r²SCANh gives PrCuSe2 in P21/c a volume of 22.9 Å³/atom. Measurements on it find a volume of 22.32 Å³/atom (diffraction).
r2SCAN meta-GGA gives double perovskite RuNiY2O6 a volume of 11.2 Å³/atom.